Computed values

With r2SCAN meta-GGA, we obtain for CuAlF4 (P21/c) a volume of 12.7 Å³/atom. With r2SCAN meta-GGA, we obtain for triclinic In14Ge6TeS28 (P-1) a bulk modulus B0 of 34 GPa. With r2SCAN meta-GGA, we obtain for tetragonal cesium barium fluoride Cs2BaF4 (I4/mmm) a volume of 27.2 Å³/atom. With r2SCAN meta-GGA, we obtain for double perovskite Ba2YTaO6 (Fm-3m) a calculated VBM–CBM gap of 4.00 eV. Measurements on it find a band gap of 4.6 eV (powder, diffuse reflectance).